First-principles data

Crystal; Symmetry; System; Functional; Remark; Result; experiment
intermetallic Ni₄CuAgPb₂; P2₁/m; 2 + 2 superlattice; r2SCAN meta-GGA; -; volume 14.5 Å³/atom; -
GePbC; I4₁md; -; DFT-LDA; doubtful: the cell's symmetry or starting geometry may have kept it from a lower structure; density of states within about 0.4 eV of the Fermi level 0.441 states/eV per atom; -
InGaAs2; P3m1; 2 + 2 superlattice; r2SCAN meta-GGA; -; elastic Debye temperature 284.7 K; -
intermetallic La₂NiPtCu₄; Pc; 2 + 2 superlattice; DFT (PBEsol); -; volume 18.2 Å³/atom; -
Ti2Al2N; R-3m; -; r2SCAN meta-GGA; -; formation energy -0.97 eV/atom; -
niobium selenide (NbSe₂); R3m; -; r2SCAN+D3(BJ); -; "density 6.384 g/cm³; mean distance to the nearest neighbour 2.596 Å; lattice constant a 3.471 Å; lattice constant c 37.52 Å; mean distance from Nb to its 6 nearest neighbours 2.596 Å"; NbSe2 (hexagonal, P63/mmc): density 6.3 g/cm³ (298 K)
3R-TaSe2; R3m; -; DFT-LDA; -; volume 20.6 Å³/atom; TaSe2 (P63/mmc): volume 21.58 Å³/atom (diffraction)
Au₂Ni₂ZrHfSi₄; P4̄m2; 1 + 1 superlattice; PET-OMat-S (machine-learned potential); -; formation energy -0.50 eV/atom; -
intermetallic AlAg; P6̄m2; 1 + 1 superlattice; MVS; -; density of states within about 0.4 eV of the Fermi level 0.215 states/eV per atom; -
Ni₂IrCoV₂Si₆; Pc; 2 + 2 superlattice; HSE06 hybrid DFT; -; formation energy -0.44 eV/atom; -
Zn₄TeSSe₂; P222₁; 2 + 2 superlattice; Stillinger-Weber (force field); -; bulk modulus 78 GPa; -
intermetallic NbPd₂; Immm; -; DFT (PBEsol); -; "reflectance at 589 nm 54.43 %; refractive index at 589 nm 3.755; extinction coefficient at 589 nm 3.217; refractive index at 193 nm 1.010; extinction coefficient at 193 nm 2.438"; -
Sr₂SiGeO₆; P4/mmm; 1 + 1 superlattice; r2SCAN meta-GGA; -; "reflectance at 589 nm 11.40 %; refractive index at 589 nm 2.020; extinction coefficient at 589 nm 0.000; refractive index at 193 nm 2.114; extinction coefficient at 193 nm 0.116"; -
Mg₂Mo₂TiZrC₂; P3m1; 1 + 1 superlattice; HSE06 hybrid DFT; -; theoretical band gap 0.00 eV; -
RbCsH₂Te₂; P2₁/m; 2 + 2 superlattice; DFT-LDA; -; theoretical band gap 2.18 eV; -
Ir2In3; P-3m1; -; r2SCAN meta-GGA; -; "lattice constant a 4.510 Å; lattice constant c 5.516 Å; density 12.46 g/cm³; mean distance to the nearest neighbour 2.725 Å; mean distance from In to its 6 nearest neighbours 2.810 Å"; -
EuFCl; P4/nmm; -; PBEsol+SOC; -; net magnetic moment 2.32 μB/atom; -
LuOBr; -; 2D slab, two layers, parallel, Br over Br; HISS+SOC; -; theoretical smallest direct gap 5.530 eV; -
intermetallic V₃Ru; Cmcm; -; r2SCAN meta-GGA; -; volume 13.2 Å³/atom; -
GaTeSiAs; -; 2D slab, two layers, turned 180°, Te over As; HSE12; doubtful; ionization energy 6.04 eV; -
Hf4InGaC2; P-3m1; 3 + 3 superlattice; r2SCAN meta-GGA; -; density of states within about 0.4 eV of the Fermi level 0.263 states/eV per atom; -
PtPdNiGa; Pmmm; -; OFR2; -; "density of states within about 0.4 eV of the Fermi level 0.768 states/eV per atom; spin polarisation near the Fermi level -31.31 %; largest spin moment on one atom 0.531 μB"; -
IrIn2Sn2; Aea2; 1 + 1 superlattice; HSEsol; -; density of states within about 0.4 eV of the Fermi level 0.366 states/eV per atom; -
yttrium lutetium tantalum sulfide (YLuTa₂S₈); P2/m; 1 + 1 superlattice; HSE12s; -; theoretical band gap 0.94 eV; -